DFT results

Calculations on tetragonal Sr₂Ag₂PtO₂Se₂ (space group I4/mmm) with DFT-PBEsol yield a bulk elastic modulus of 80 GPa.

With HSE06+D3, we obtain for C4H10Se (space group P1) (+1.5% biaxial strain in the (010) plane) a computed VBM–CBM gap of 4.80 eV.

With DFT-HSE06, we obtain for trigonal Sn₃VSe₃Te₅ (space group P3m1) a net spin moment of 0.16 Bohr magnetons per atom.

Calculations on In2Al5P3As4 (space group R3m) (at 3 GPa) with SCAN yield a hole effective mass (harmonic mean over directions) of 0.281 m₀.

With HSEsol, we obtain for monoclinic Hf₂Te₃OCl₄ (space group Cm) a computed minimum vertical band gap of 1.919 eV.

With HSE06@PBE, we obtain for GaAl3B2N6 (space group P3m1) a computed VBM–CBM gap of 5.01 eV.

With DFT-r2SCAN, we obtain for Ga4AlBAs4Sb2 (space group Cm) a lattice parameter a of 6.965 Å, a unit-cell parameter b of 12.01 Å, a unit-cell parameter c of 6.963 Å, a density of 5.187 g/cm3, a ⟨dNN⟩ of 2.336 Å and a β (conventional cell) of 109.1 degrees.

In the lab, BN (hexagonal (h-BN), P63/mmc) shows a smallest direct gap of 6.4 eV (film, 300 K, photocurrent spectroscopy). Calculations on orthorhombic BN (space group Fmm2) (+4.5% shear strain between [100] and [010]) with DFT (LDA) yield a computed minimum vertical band gap of 4.342 eV.